[r2SCAN+D3(BJ)-ATM] Mo2SiP (P4mm, #99): atomic volume = 13.7 A^3/atom
[mBEEF] Ti6O (P-31m, #162): atomic volume = 15.2 A^3/atom; vs measured: volume 15.43 Å³/atom (diffraction)
[SevenNet-0 (machine-learned potential)] Cd4Hg2S3TeSe2 (Cm, #8), -3.6% equibiaxial strain in (001): atomic volume = 28.2 A^3/atom
[PET-OMAD-S (machine-learned potential)] LiIn2AsTe2 (I-4m2, #119): atomic volume = 30.8 A^3/atom